Formula  Space group  Theory  Calculated E$_g$ (direct) [eV]  measured
CuBS2  Pna21  HSE  3.48  CuBS2 (I-42d): band gap 3.61 eV (powder, UV-Vis diffuse reflectance)